| Crystal | Space group | System | Functional | net magnetic moment μ [Bohr magnetons per atom] | experimental value |
|---|---|---|---|---|---|
| HfNi2 | Fd-3m | on the lattice of HfW2 | PBE | 0.00 | - |
| D022 VPt3 | I4/mmm, #139 | - | LDA | 0.00 | saturation moment per atom 0.025 μB (4.2 K, high-field magnetization to 150 kOe) |
| VFeBi | F-43m, #216 | keeping the VFeSb lattice | LDA | 0.00 | - |
| NiRhAl2 | P4/mmm | on the lattice of TiRhAl2 | PBE | 0.00 | - |
| NiCl | Fm-3m | - | PBE | 0.50 | - |
| VZr2CN2 | I4mm, #107 | keeping the HfZr2CN2 lattice | PBE | 0.26 | - |
| NiTe | P6_3/mmc, #194 | keeping the PdTe lattice | PBE | 0.00 | - |
| TiGa2 | P6/mmm, #191 | - | PBEsol | 0.11 | - |